Relaxed structures from a DFT study of P on Se's site in Bi2Se3 (R-3m)

They can include metastable forms and reference structures, such as a clean host or a free molecule. Learned potentials proposed many of the starting structures, and made any amorphous part.

A periodic cell (Bi20PSe29, charge +3), relaxed in r2SCAN+rVV10:
50
Lattice="-10.3616 3.5894 0 -4.1447 -4.7858 -9.76 -6.217 -5.9823 9.76" pbc="T T T"
Bi -12.251 -2.256 -7.801
Bi -8.237 -2.308 -7.678
Se -6.166 -3.554 -6.191
Se -10.31 -3.529 -6.185
Se -14.453 -3.401 -6.19
Se -12.362 0.06 -6.182
P -14.956 -2.639 -4.082
Se -12.336 -5.013 -3.491
Se -16.183 -4.489 -3.494
Se -10.416 -1.239 -3.511
Se -8.324 -4.772 -3.37
Se -6.225 -1.158 -3.42
Bi -12.628 -2.57 -2.266
Bi -10.327 -6.051 -1.851
Bi -8.348 -2.313 -1.883
Bi -10.442 1.124 -1.911
Bi -18.769 -6.097 -1.842
Bi -14.404 -6.038 -1.834
Bi -4.161 -2.23 -1.806
Bi -6.376 -5.823 -1.647
Se -20.605 -7.112 -0.068
Se -8.151 -7.148 -0.006
Se -14.468 -3.566 0.037
Se -4.148 -0.089 -0.047
Se -12.425 0.038 0.041
Se -16.554 -7.153 0.086
Se -12.378 -7.229 0.079
Se -10.414 -3.481 0.064
Se -6.261 -3.497 0.086
Se -8.302 0.054 0.074
Bi -10.4 -1.332 1.878
Bi -14.484 -1.184 1.946
Bi -2.14 -1.196 1.946
Bi -12.419 -4.77 1.975
Bi -8.278 -4.758 2.021
Bi -16.493 -4.723 2.021
Bi -6.289 -1.153 2.029
Bi -10.352 -8.362 2.076
Se -10.348 -5.955 3.549
Se -6.179 -5.916 3.549
Se -12.445 -2.392 3.515
Se -8.316 -2.382 3.546
Se -4.1 -2.328 3.517
Se -14.464 -5.956 3.597
Se -8.336 -7.172 6.314
Se -14.567 -3.59 6.286
Se -10.394 -3.573 6.304
Se -6.193 -3.582 6.311
Bi -12.521 -4.745 7.835
Bi -8.309 -4.749 7.804

A periodic cell (Bi20PSe29, charge +3), relaxed in r2SCAN+rVV10 with forces of up to 0.12 eV/Å left:
50
Lattice="-10.3616 3.5894 0 -4.1447 -4.7858 -9.76 -6.217 -5.9823 9.76" pbc="T T T"
Bi -8.521 -2.322 -7.854
Bi -12.611 -2.478 -7.618
Se -14.64 -3.695 -6.196
Se -10.417 -3.59 -6.244
Se -6.162 -3.552 -6.128
Se -13.029 -0.355 -5.583
P -4.625 -4.151 -4.492
Se -16.589 -4.834 -3.458
Se -8.287 -4.774 -3.487
Se -6.316 -1.029 -3.511
Se -12.402 -4.806 -3.403
Se -10.324 -1.227 -3.41
Bi -6.114 -5.898 -2.304
Bi -4.202 -2.283 -2.256
Bi -10.331 -6.055 -1.891
Bi -18.75 -5.968 -1.885
Bi -14.531 -5.97 -1.905
Bi -12.249 -2.427 -1.872
Bi -10.388 1.255 -1.87
Bi -8.205 -2.334 -1.842
Se -10.482 -3.54 -0.092
Se -10.354 -10.74 0.031
Se -8.205 -7.122 -0.018
Se -6.207 -3.604 -0.026
Se -4.17 -0.046 -0.04
Se -12.468 0.052 0.029
Se -12.327 -7.211 0.145
Se -14.621 -3.615 0.136
Se -8.331 0.064 0.055
Se -16.586 -7.17 0.167
Bi -10.33 -8.258 1.924
Bi -16.467 -4.611 1.886
Bi -2.123 -1.252 1.898
Bi -6.24 -1.215 1.887
Bi -14.468 -1.107 1.941
Bi -12.444 -4.773 2.029
Bi -8.196 -4.734 1.961
Bi -10.415 -1.222 1.974
Se -14.567 -5.954 3.502
Se -10.327 -5.933 3.506
Se -6.196 -5.882 3.514
Se -12.469 -2.368 3.541
Se -8.28 -2.36 3.505
Se -4.155 -2.342 3.504
Se -8.265 -7.069 6.241
Se -14.55 -3.561 6.319
Se -10.39 -3.552 6.326
Se -6.218 -3.613 6.294
Bi -8.33 -4.774 7.897
Bi -12.481 -4.694 7.903

A periodic cell (Bi20PSe29, charge +5), relaxed in r2SCAN+rVV10 with forces of up to 0.28 eV/Å left:
50
Lattice="-10.3616 3.5894 0 -4.1447 -4.7858 -9.76 -6.217 -5.9823 9.76" pbc="T T T"
Bi -12.412 -2.47 -7.983
Bi -8.45 -2.296 -7.856
Se -10.397 -3.572 -6.303
Se -5.931 -3.665 -6.141
Se -14.538 -3.328 -6.14
Se -12.679 -0.178 -6.094
P -14.485 -1.203 -5.151
Se -16.585 -4.805 -3.463
Se -8.284 -4.818 -3.45
Se -6.194 -1.173 -3.494
Se -12.405 -4.755 -3.439
Se -10.365 -1.255 -3.412
Bi -10.379 -6.053 -1.979
Bi -18.726 -6.017 -2.033
Bi -14.521 -5.967 -1.964
Bi -6.333 -6.036 -1.85
Bi -8.181 -2.399 -1.923
Bi -4.146 -2.248 -1.864
Bi -10.382 1.228 -1.919
Bi -12.264 -2.433 -1.842
Se -8.152 -7.145 -0.087
Se -4.153 -0.121 -0.104
Se -10.348 -10.734 -0.025
Se -6.223 -3.613 0.028
Se -10.463 -3.501 0.004
Se -8.313 -0.003 0.038
Se -16.535 -7.197 0.117
Se -12.411 -7.185 0.076
Se -12.428 0.021 0.083
Se -14.567 -3.652 0.162
Bi -10.391 -8.282 1.832
Bi -2.14 -1.254 1.786
Bi -16.426 -4.665 1.915
Bi -10.366 -1.319 1.888
Bi -8.184 -4.793 2.047
Bi -14.456 -1.154 2.016
Bi -6.246 -1.239 1.978
Bi -12.415 -4.812 2.069
Se -14.543 -6.021 3.542
Se -10.318 -6.006 3.518
Se -12.395 -2.377 3.541
Se -8.306 -2.401 3.524
Se -4.101 -2.336 3.505
Se -6.179 -5.96 3.573
Se -14.552 -3.623 6.214
Se -6.215 -3.59 6.194
Se -8.315 -7.154 6.291
Se -10.384 -3.565 6.26
Bi -12.483 -4.743 7.739
Bi -8.294 -4.753 7.782

A periodic cell (Bi38PSe56, charge +5), relaxed in r2SCAN+rVV10 with forces of up to 0.12 eV/Å left:
95
Lattice="-4.1447 9.5717 -9.76 -14.5063 3.5894 0 -4.1447 11.9646 9.76" pbc="T T T"
Bi -16.527 11.935 -8.086
Bi -8.467 12.04 -7.936
Bi -12.465 11.959 -7.811
Se -14.565 10.739 -6.325
Se -10.388 10.787 -6.299
Se -12.484 14.402 -6.295
Se -8.305 14.369 -6.261
Se -4.139 7.479 -6.206
Se -5.943 10.646 -6.168
Se -16.745 14.26 -6.186
P -4.123 9.586 -5.316
Se -10.347 6.005 -3.509
Se -16.573 9.581 -3.467
Se -12.442 9.596 -3.509
Se -10.338 13.193 -3.477
Se -12.451 16.771 -3.483
Se -8.32 16.774 -3.518
Se -6.239 6.007 -3.423
Se -8.289 9.584 -3.425
Se -14.483 13.165 -3.44
Se -6.221 13.21 -3.447
Se -16.579 16.815 -3.444
Bi -8.351 4.775 -2.042
Bi -14.502 8.361 -1.997
Bi -10.425 8.431 -1.977
Bi -10.381 15.574 -1.978
Bi -6.236 15.612 -2.02
Bi -12.441 19.154 -1.96
Bi -8.304 19.186 -1.997
Bi -4.125 4.821 -1.942
Bi -8.271 11.944 -1.918
Bi -12.374 12.01 -1.928
Bi -14.49 15.589 -1.893
Bi -18.599 15.739 -1.855
Bi -16.535 19.215 -1.926
Bi -16.426 11.945 -1.84
Bi -6.354 8.301 -1.719
Se -14.629 10.838 -0.112
Se -18.664 17.83 -0.116
Se -10.377 3.629 0.024
Se -2.065 3.592 0.029
Se -12.439 7.183 0.005
Se -8.283 7.197 -0.014
Se -4.184 7.186 0.029
Se -10.358 10.771 -0.009
Se -6.241 10.766 0.02
Se -16.582 14.37 0.009
Se -12.43 14.36 -0.011
Se -14.513 17.973 -0.009
Se -10.354 17.984 0.019
Se -20.743 21.574 0.003
Se -16.598 21.57 -0.003
Se -12.43 21.573 0.01
Se -6.174 3.582 0.103
Se -8.286 14.441 0.074
Bi -14.505 6.12 1.722
Bi -10.496 20.284 1.728
Bi -8.321 16.568 1.835
Bi -10.29 6.023 1.877
Bi -10.425 13.138 1.936
Bi -14.533 13.2 1.948
Bi -16.569 16.74 1.945
Bi -12.467 16.746 1.907
Bi -14.569 20.337 1.912
Bi -6.175 6.052 2.019
Bi -16.62 9.604 1.966
Bi -12.391 9.582 1.978
Bi -4.133 9.592 1.962
Bi -8.25 9.664 1.97
Bi -6.208 13.123 1.996
Bi -18.656 20.367 1.966
Se -14.503 8.387 3.424
Se -10.372 15.536 3.447
Se -12.436 19.161 3.415
Se -10.375 8.375 3.456
Se -6.215 8.436 3.526
Se -16.573 11.987 3.498
Se -12.46 11.964 3.492
Se -8.302 11.995 3.515
Se -6.225 15.538 3.46
Se -18.624 15.561 3.509
Se -14.509 15.567 3.489
Se -16.594 19.152 3.48
Se -6.244 10.794 6.249
Se -16.581 14.365 6.244
Se -12.435 14.362 6.25
Se -18.662 17.955 6.225
Se -14.502 10.8 6.259
Se -10.355 10.801 6.26
Se -8.309 14.397 6.283
Bi -14.516 13.15 7.802
Bi -10.371 13.174 7.789
Bi -6.225 13.175 7.774
Bi -16.625 16.738 7.766
Se -18.639 15.581 9.709

A periodic cell (Bi20PSe29, charge +5), relaxed in r2SCAN+rVV10 with forces of up to 0.10 eV/Å left:
50
Lattice="-10.3616 3.5894 0 -4.1447 -4.7858 -9.76 -6.217 -5.9823 9.76" pbc="T T T"
Bi -12.35 -2.59 -8.009
Bi -8.318 -2.378 -7.759
Se -12.633 -0.051 -6.384
Se -10.395 -3.645 -6.302
Se -6.246 -3.629 -6.338
P -13.127 -0.456 -4.196
Se -14.418 -2.291 -4.147
Se -16.597 -4.875 -3.56
Se -10.999 -1.157 -3.628
Se -12.409 -5.012 -3.473
Se -8.305 -4.882 -3.513
Se -6.171 -1.239 -3.544
Bi -14.551 -6.079 -2.043
Bi -6.3 -6.137 -1.97
Bi -18.696 -6.044 -1.97
Bi -3.99 -2.27 -2.049
Bi -10.32 -6.105 -1.943
Bi -8.096 -2.527 -1.947
Bi -10.412 1.264 -1.89
Bi -12.562 -2.705 -1.819
Se -6.264 -3.563 -0.199
Se -8.192 -7.226 -0.067
Se -12.494 -0.065 -0.089
Se -8.302 -0.05 -0.071
Se -10.406 -3.489 0.037
Se -4.038 -0.159 -0.005
Se -16.763 -7.295 0.142
Se -12.496 -7.112 0.068
Se -14.63 -3.7 0.102
Bi -10.557 -8.332 1.814
Bi -10.395 -1.36 1.809
Bi -2.206 -1.209 1.792
Bi -6.287 -1.285 1.93
Bi -14.456 -1.211 1.942
Bi -8.259 -4.894 1.961
Bi -12.46 -4.844 2.026
Bi -16.466 -4.728 1.996
Se -8.358 -2.468 3.439
Se -4.166 -2.379 3.434
Se -10.354 -6.034 3.487
Se -6.185 -5.946 3.515
Se -12.442 -2.362 3.479
Se -14.517 -6.025 3.588
Se -14.533 -3.648 6.225
Se -10.403 -3.635 6.205
Se -6.192 -3.585 6.212
Se -8.197 -6.956 6.262
Bi -12.506 -4.813 7.708
Bi -8.264 -4.668 7.812
Se -16.589 -2.416 9.685

A periodic cell (Bi38PSe56, charge +5), relaxed in r2SCAN+rVV10:
95
Lattice="-4.1447 9.5717 -9.76 -14.5063 3.5894 0 -4.1447 11.9646 9.76" pbc="T T T"
Bi -16.466 11.907 -8.01
Bi -6.38 8.497 -7.827
Bi -12.393 12.017 -7.679
Bi -8.355 12.074 -7.705
Se -16.728 14.418 -6.316
Se -14.559 10.753 -6.244
Se -6.269 10.853 -6.23
Se -12.371 14.477 -6.155
Se -8.277 14.459 -6.165
Se -10.359 10.814 -6.139
Se -4.004 8.579 -4.069
P -17.209 14.034 -4.13
Se -15.058 13.384 -3.601
Se -6.171 13.253 -3.48
Se -8.309 16.843 -3.465
Se -10.353 5.999 -3.425
Se -6.277 6.002 -3.427
Se -12.427 9.582 -3.407
Se -8.286 9.62 -3.44
Se -10.309 13.219 -3.41
Se -12.445 16.849 -3.424
Se -16.492 17.105 -3.377
Se -16.494 9.434 -3.33
Bi -6.169 8.445 -1.965
Bi -8.203 11.973 -1.967
Bi -6.196 15.653 -2.004
Bi -12.458 4.815 -1.881
Bi -8.279 4.843 -1.889
Bi -4.155 4.767 -1.853
Bi -10.395 8.366 -1.891
Bi -10.374 15.664 -1.903
Bi -18.492 15.83 -1.916
Bi -12.389 19.208 -1.888
Bi -8.297 19.216 -1.906
Bi -14.416 8.332 -1.823
Bi -12.276 11.973 -1.836
Bi -14.511 15.751 -1.8
Bi -16.514 19.384 -1.797
Bi -16.564 11.72 -1.692
Se -10.445 10.89 -0.093
Se -18.643 17.929 -0.077
Se -4.207 7.226 0.02
Se -14.498 10.804 0.001
Se -6.175 10.817 -0.032
Se -16.582 14.394 -0.001
Se -12.456 14.42 -0.007
Se -10.353 18.015 0.048
Se -20.702 21.581 0.028
Se -14.515 3.658 0.051
Se -6.261 3.664 0.133
Se -2.134 3.654 0.07
Se -12.352 7.18 0.122
Se -8.259 7.25 0.058
Se -8.276 14.532 0.109
Se -14.494 18.028 0.051
Se -10.458 3.599 0.226
Se -12.327 21.547 0.205
Se -16.57 21.698 0.154
Bi -14.71 6.098 1.884
Bi -8.314 16.588 1.89
Bi -12.441 16.8 1.946
Bi -6.191 6.043 2.048
Bi -10.153 6.203 1.978
Bi -12.436 9.586 2.016
Bi -16.602 9.66 2.024
Bi -8.169 9.698 1.973
Bi -4.109 9.652 1.951
Bi -14.513 13.235 1.959
Bi -10.433 13.189 1.98
Bi -6.177 13.17 1.967
Bi -16.57 16.752 1.962
Bi -18.634 20.374 2.012
Bi -14.58 20.403 2.063
Se -14.532 8.456 3.511
Se -10.297 8.522 3.518
Se -6.216 8.512 3.523
Se -12.456 12.008 3.518
Se -8.289 12.05 3.49
Se -16.573 12.056 3.521
Se -6.215 15.532 3.483
Se -18.627 15.588 3.516
Se -14.5 15.598 3.504
Se -10.364 15.554 3.48
Se -16.606 19.145 3.544
Se -12.464 19.188 3.515
Se -6.209 10.843 6.314
Se -14.471 10.892 6.314
Se -16.564 14.414 6.325
Se -12.399 14.416 6.335
Se -18.628 17.951 6.329
Se -10.326 10.903 6.361
Se -8.305 14.394 6.351
Bi -14.517 13.219 7.861
Bi -6.178 13.201 7.87
Bi -10.385 13.274 7.875

A periodic cell (Bi20PSe29, charge +5), relaxed in r2SCAN+rVV10 with forces of up to 0.13 eV/Å left:
50
Lattice="-10.3616 3.5894 0 -4.1447 -4.7858 -9.76 -6.217 -5.9823 9.76" pbc="T T T"
Bi -12.445 -2.413 -7.929
Bi -8.295 -2.322 -7.877
Se -14.488 -3.551 -6.293
Se -10.356 -3.569 -6.347
Se -6.136 -3.583 -6.286
Se -12.451 -0.016 -6.317
Se -12.401 -4.891 -3.659
Se -16.693 -4.937 -3.63
Se -8.38 -4.787 -3.606
Se -10.154 -1.26 -3.59
Se -6.24 -1.036 -3.624
Bi -6.532 -6.202 -2.18
Bi -12.097 -2.606 -2.167
Bi -4.139 -2.007 -2.148
Bi -18.753 -6.064 -1.985
Bi -10.412 -6.064 -2.027
Bi -14.541 -5.986 -2.045
Bi -8.159 -2.38 -2.017
Bi -10.369 1.182 -1.991
P -14.499 -1.204 -0.939
Se -8.215 -7.12 -0.179
Se -10.419 -3.544 -0.193
Se -4.156 -0.073 -0.169
Se -12.444 -7.145 -0.071
Se -8.307 -0.029 -0.069
Se -10.404 3.539 -0.065
Se -16.535 -7.124 -0.026
Se -5.973 -3.748 0.008
Se -14.504 -3.324 -0.018
Se -12.673 -0.13 -0.007
Bi -10.399 -8.439 1.845
Bi -12.392 -4.769 1.912
Bi -6.183 -1.146 1.947
Bi -8.241 -4.851 1.984
Bi -16.629 -4.818 1.956
Bi -10.334 -1.205 1.968
Bi -2.068 -1.18 1.969
Bi -14.482 -1.184 2.416
Se -14.51 -5.978 3.439
Se -10.366 -5.988 3.405
Se -8.278 -2.382 3.444
Se -6.33 -6.027 3.621
Se -12.324 -2.47 3.604
Se -4.129 -2.248 3.606
Se -8.264 -7.083 6.155
Se -14.604 -3.642 6.218
Se -6.214 -3.624 6.172
Se -10.376 -3.541 6.239
Bi -12.482 -4.692 7.819
Bi -8.273 -4.693 7.767

A periodic cell (Bi20PSe29, charge +4, atomic moments summing to 0.6 μB), relaxed in r2SCAN+rVV10 with forces of up to 0.20 eV/Å left:
50
Lattice="-10.3616 3.5894 0 -4.1447 -4.7858 -9.76 -6.217 -5.9823 9.76" pbc="T T T"
Bi -12.427 -2.477 -7.949
Bi -8.446 -2.335 -7.886
Se -10.398 -3.575 -6.297
Se -14.538 -3.374 -6.165
Se -5.944 -3.651 -6.141
Se -12.68 -0.153 -6.068
P -14.507 -1.178 -5.143
Se -16.563 -4.786 -3.462
Se -8.272 -4.82 -3.455
Se -6.206 -1.204 -3.495
Se -12.41 -4.761 -3.449
Se -10.372 -1.246 -3.431
Bi -18.709 -6 -2.014
Bi -14.512 -5.979 -1.97
Bi -10.367 -6.017 -1.95
Bi -6.278 -6.001 -1.868
Bi -12.291 -2.417 -1.856
Bi -8.207 -2.403 -1.925
Bi -4.149 -2.388 -1.935
Bi -10.379 1.227 -1.925
Se -8.158 -7.132 -0.068
Se -4.152 -0.121 -0.092
Se -10.341 -10.736 -0.024
Se -6.222 -3.598 0.029
Se -10.474 -3.495 0.002
Se -8.303 0.006 0.032
Se -16.532 -7.2 0.121
Se -12.409 -7.196 0.07
Se -12.436 0.024 0.058
Se -14.58 -3.646 0.151
Bi -10.359 -8.277 1.826
Bi -2.133 -1.245 1.787
Bi -16.429 -4.674 1.924
Bi -10.36 -1.27 1.946
Bi -12.42 -4.811 2.049
Bi -8.209 -4.774 2.032
Bi -6.232 -1.225 1.961
Bi -14.463 -1.147 2.008
Se -14.531 -6.013 3.527
Se -10.324 -6.004 3.517
Se -12.403 -2.374 3.541
Se -8.293 -2.384 3.532
Se -4.104 -2.332 3.505
Se -6.193 -5.938 3.558
Se -14.538 -3.614 6.233
Se -6.216 -3.583 6.241
Se -8.32 -7.179 6.29
Se -10.383 -3.578 6.264
Bi -12.472 -4.782 7.761
Bi -8.314 -4.784 7.811

A periodic cell (Bi20PSe29, charge +5), relaxed in HSE06:
50
Lattice="-10.3616 3.5894 0 -4.1447 -4.7858 -9.76 -6.217 -5.9823 9.76" pbc="T T T"
Bi -12.501 -2.399 -7.821
Bi -8.477 -2.323 -7.84
Se -6.185 -3.571 -6.345
Se -10.341 -3.543 -6.324
Se -12.394 -0.029 -6.26
Se -14.472 -3.634 -6.245
P -5.966 -3.671 -4.087
Se -7.938 -4.627 -3.608
Se -12.393 -4.815 -3.477
Se -6.169 -1.454 -3.543
Se -16.588 -4.783 -3.429
Se -10.285 -1.236 -3.38
Bi -18.737 -6.003 -1.998
Bi -14.502 -5.979 -1.987
Bi -10.521 -6.162 -1.895
Bi -12.241 -2.514 -1.9
Bi -10.316 1.216 -1.896
Bi -6.235 -6.181 -1.686
Bi -8.279 -2.316 -1.724
Bi -4.01 -2.308 -1.726
Se -12.301 -7.171 -0.122
Se -8.205 -7.128 -0.057
Se -10.453 -3.561 -0.132
Se -4.11 -0.144 -0.103
Se -16.537 -7.266 -0.038
Se -20.691 -7.15 0.018
Se -14.507 -3.665 0.018
Se -8.231 -0.035 0.003
Se -6.195 -3.618 0.079
Se -12.395 -0.015 0.071
Bi -2.009 -1.435 1.894
Bi -10.212 -8.378 2.001
Bi -12.382 -4.827 2.001
Bi -8.159 -4.778 2.043
Bi -16.532 -4.728 1.985
Bi -6.174 -1.278 1.96
Bi -14.445 -1.241 1.961
Bi -10.297 -1.242 2.037
Se -14.519 -6.019 3.461
Se -10.3 -5.981 3.488
Se -6.19 -6.005 3.544
Se -12.384 -2.453 3.499
Se -4.077 -2.461 3.476
Se -8.215 -2.4 3.544
Se -6.237 -3.652 6.224
Se -8.274 -7.243 6.326
Se -14.488 -3.597 6.301
Se -10.369 -3.615 6.287
Bi -8.286 -4.827 7.775
Bi -12.415 -4.611 7.912

A periodic cell (Bi20PSe29, charge +4, net moment 1 μB), relaxed in HSE06:
50
Lattice="-10.3616 3.5894 0 -4.1447 -4.7858 -9.76 -6.217 -5.9823 9.76" pbc="T T T"
Bi -12.482 -2.394 -7.818
Bi -8.428 -2.366 -7.821
Se -6.167 -3.558 -6.386
Se -10.326 -3.561 -6.311
Se -12.401 -0.021 -6.295
Se -14.47 -3.606 -6.244
P -6.01 -3.712 -4.091
Se -12.392 -4.815 -3.457
Se -7.972 -4.665 -3.537
Se -6.168 -1.487 -3.512
Se -16.562 -4.772 -3.439
Se -10.31 -1.25 -3.373
Bi -18.697 -5.967 -1.978
Bi -14.508 -5.977 -1.984
Bi -10.496 -6.145 -1.883
Bi -12.313 -2.5 -1.879
Bi -10.329 1.21 -1.909
Bi -6.126 -6.085 -1.766
Bi -4.042 -2.351 -1.701
Bi -8.318 -2.326 -1.712
Se -16.536 -7.282 -0.058
Se -12.288 -7.163 -0.114
Se -10.47 -3.549 -0.117
Se -4.111 -0.129 -0.088
Se -20.687 -7.184 0.006
Se -8.195 -7.151 -0.011
Se -14.485 -3.668 0.022
Se -8.236 -0.039 0.009
Se -6.184 -3.616 0.082
Se -12.392 -0.022 0.073
Bi -10.159 -8.325 1.834
Bi -2.011 -1.375 1.899
Bi -12.389 -4.825 2.01
Bi -8.2 -4.797 2.026
Bi -16.543 -4.747 1.984
Bi -6.178 -1.272 1.964
Bi -14.448 -1.237 1.962
Bi -10.308 -1.227 2.044
Se -14.501 -6.031 3.468
Se -10.301 -5.999 3.473
Se -6.207 -6.008 3.531
Se -4.081 -2.453 3.472
Se -12.384 -2.447 3.509
Se -8.224 -2.404 3.536
Se -6.228 -3.645 6.242
Se -8.292 -7.255 6.338
Se -14.496 -3.577 6.308
Se -10.369 -3.623 6.293
Bi -8.286 -4.838 7.78
Bi -12.433 -4.621 7.901

A periodic cell (Bi20PSe29, charge +3), relaxed in HSE06 with forces of up to 0.11 eV/Å left:
50
Lattice="-10.3616 3.5894 0 -4.1447 -4.7858 -9.76 -6.217 -5.9823 9.76" pbc="T T T"
Bi -12.333 -2.449 -7.967
Bi -8.312 -2.3 -7.8
Se -10.328 -3.563 -6.324
Se -6.291 -3.537 -6.284
Se -14.41 -3.372 -6.124
Se -12.731 -0.196 -5.98
P -14.1 -1.539 -4.785
Se -12.431 -4.902 -3.579
Se -10.254 -1.194 -3.546
Se -16.608 -4.797 -3.409
Se -8.318 -4.766 -3.398
Se -6.219 -1.177 -3.395
Bi -12.516 -2.336 -2.653
Bi -18.69 -6.022 -1.935
Bi -14.54 -6.001 -1.915
Bi -10.411 -6 -1.94
Bi -8.251 -2.402 -1.874
Bi -10.414 1.226 -1.861
Bi -6.38 -6.049 -1.815
Bi -4.139 -2.218 -1.783
Se -8.19 -7.101 -0.114
Se -4.136 -0.121 -0.056
Se -10.354 -10.76 -0.001
Se -12.404 -7.154 0.043
Se -16.6 -7.149 0.001
Se -6.227 -3.577 0.032
Se -12.419 0.028 0.036
Se -14.581 -3.644 0.136
Se -10.391 -3.502 0.089
Se -8.305 0.057 0.084
Bi -10.373 -1.389 1.836
Bi -16.379 -4.664 1.883
Bi -2.086 -1.242 1.884
Bi -12.36 -4.807 1.972
Bi -8.255 -4.78 1.953
Bi -6.239 -1.254 1.986
Bi -14.449 -1.157 1.959
Bi -10.488 -8.416 2.054
Se -14.484 -5.973 3.49
Se -10.343 -5.993 3.499
Se -6.145 -5.95 3.476
Se -12.41 -2.401 3.474
Se -8.305 -2.428 3.479
Se -4.117 -2.362 3.487
Se -14.553 -3.596 6.289
Se -10.384 -3.573 6.317
Se -6.231 -3.542 6.293
Se -8.307 -7.125 6.359
Bi -12.494 -4.723 7.792
Bi -8.271 -4.726 7.837

A periodic cell (Bi20PSe29, charge +2, net moment 1 μB), relaxed in HSE06:
50
Lattice="-10.3616 3.5894 0 -4.1447 -4.7858 -9.76 -6.217 -5.9823 9.76" pbc="T T T"
Bi -12.381 -2.459 -7.9
Bi -8.318 -2.375 -7.863
Se -10.332 -3.577 -6.322
Se -6.281 -3.539 -6.293
Se -14.441 -3.394 -6.14
Se -12.745 -0.176 -5.92
P -14.117 -1.468 -4.678
Se -10.258 -1.178 -3.556
Se -12.453 -4.868 -3.547
Se -16.6 -4.801 -3.42
Se -8.314 -4.77 -3.404
Se -6.221 -1.21 -3.411
Bi -12.526 -2.257 -2.593
Bi -18.689 -6.018 -1.933
Bi -14.547 -6.005 -1.914
Bi -10.428 -5.959 -1.921
Bi -8.263 -2.401 -1.87
Bi -4.121 -2.368 -1.933
Bi -10.397 1.227 -1.872
Bi -6.378 -6.036 -1.822
Se -8.191 -7.097 -0.114
Se -4.132 -0.132 -0.059
Se -20.709 -7.176 -0.001
Se -16.607 -7.159 0.007
Se -12.396 -7.156 0.047
Se -6.215 -3.577 0.007
Se -12.417 0.024 0.022
Se -14.591 -3.646 0.136
Se -10.375 -3.502 0.096
Se -8.297 0.059 0.069
Bi -16.377 -4.678 1.894
Bi -8.271 -4.749 1.927
Bi -10.368 -1.307 1.886
Bi -6.215 -1.237 1.949
Bi -2.085 -1.248 1.857
Bi -12.36 -4.802 1.957
Bi -14.45 -1.156 1.958
Bi -10.477 -8.418 2.055
Se -14.474 -5.991 3.45
Se -10.341 -5.993 3.488
Se -6.144 -5.937 3.462
Se -12.404 -2.381 3.474
Se -8.29 -2.404 3.469
Se -4.119 -2.357 3.477
Se -8.299 -7.138 6.343
Se -14.528 -3.607 6.31
Se -10.379 -3.582 6.327
Se -6.242 -3.54 6.331
Bi -12.464 -4.765 7.829
Bi -8.293 -4.75 7.864

A periodic cell (Bi20PSe29, charge +1), relaxed in HSE06:
50
Lattice="-10.3616 3.5894 0 -4.1447 -4.7858 -9.76 -6.217 -5.9823 9.76" pbc="T T T"
Se -14.488 -1.204 -9.757
Bi -8.367 -2.399 -7.924
Bi -12.527 -2.487 -7.683
Se -14.563 -3.684 -6.307
Se -10.358 -3.615 -6.309
Se -6.328 -3.564 -6.292
Se -12.93 -0.273 -5.674
P -14.205 -1.013 -3.932
Se -16.602 -4.855 -3.462
Se -12.467 -4.769 -3.496
Se -8.317 -4.776 -3.471
Se -10.273 -1.196 -3.499
Se -6.232 -1.199 -3.483
Bi -12.43 -2.228 -2.257
Bi -4.044 -2.422 -2.204
Bi -6.359 -6.046 -1.978
Bi -18.69 -6.018 -1.937
Bi -14.552 -6.019 -1.902
Bi -10.432 -5.94 -1.946
Bi -8.234 -2.408 -1.875
Bi -10.34 1.249 -1.881
Se -8.141 -7.084 -0.192
Se -16.598 -7.169 -0.012
Se -10.337 -3.612 -0.019
Se -6.183 -3.6 -0.039
Se -12.421 0.03 -0.023
Se -4.14 0.002 0.009
Se -8.272 0.078 0.039
Se -12.354 -7.199 0.065
Se -14.595 -3.658 0.115
Bi -8.245 -4.732 1.825
Bi -2.102 -1.244 1.827
Bi -12.352 -4.804 1.936
Bi -16.385 -4.671 1.874
Bi -10.372 -1.256 1.863
Bi -14.452 -1.154 1.922
Bi -6.202 -1.221 1.874
Bi -10.488 -8.456 2.141
Se -14.47 -5.938 3.419
Se -6.136 -5.922 3.417
Se -12.4 -2.377 3.444
Se -8.271 -2.403 3.405
Se -4.121 -2.366 3.44
Se -10.33 -5.989 3.46
Se -8.21 -7.101 6.257
Se -14.498 -3.615 6.306
Se -10.352 -3.587 6.322
Se -6.241 -3.594 6.312
Bi -12.418 -4.779 7.855
Bi -8.275 -4.761 7.874

A periodic cell (Bi20PSe29, net moment 1 μB), relaxed in HSE06:
50
Lattice="-10.3616 3.5894 0 -4.1447 -4.7858 -9.76 -6.217 -5.9823 9.76" pbc="T T T"
Bi -12.425 -2.401 -7.816
Bi -8.267 -2.435 -7.828
Se -14.501 -3.576 -6.302
Se -10.344 -3.591 -6.301
Se -6.186 -3.598 -6.285
Se -12.436 -0.012 -6.276
Se -8.287 -4.786 -3.463
P -14.497 -1.206 -3.491
Se -10.376 -1.192 -3.473
Se -6.244 -1.213 -3.472
Se -16.558 -4.806 -3.446
Se -12.431 -4.807 -3.442
Bi -6.133 -5.921 -2.044
Bi -4.15 -2.483 -2.044
Bi -12.509 -2.336 -2.035
Bi -18.636 -5.972 -1.891
Bi -14.502 -5.977 -1.888
Bi -10.35 -5.98 -1.893
Bi -8.305 -2.386 -1.918
Bi -10.373 1.208 -1.915
Se -20.704 -7.176 0.008
Se -16.559 -7.189 0.018
Se -12.411 -7.171 0.018
Se -8.284 -7.175 0.023
Se -14.523 -3.599 0.006
Se -10.364 -3.591 0.01
Se -6.238 -3.587 -0.015
Se -12.441 0.001 -0.008
Se -8.304 -0.002 -0.005
Se -4.138 0.009 0.024
Bi -10.332 -8.368 1.927
Bi -16.577 -4.776 1.933
Bi -12.438 -4.777 1.908
Bi -8.304 -4.77 1.878
Bi -14.515 -1.193 1.894
Bi -10.371 -1.189 1.908
Bi -6.207 -1.202 1.893
Bi -2.068 -1.197 1.913
Se -14.507 -5.968 3.443
Se -10.366 -5.962 3.442
Se -6.216 -5.963 3.435
Se -12.448 -2.364 3.435
Se -8.29 -2.368 3.427
Se -4.142 -2.382 3.432
Se -8.284 -7.181 6.289
Se -14.502 -3.591 6.338
Se -10.366 -3.601 6.335
Se -6.215 -3.605 6.348
Bi -12.429 -4.797 7.857
Bi -8.299 -4.798 7.858
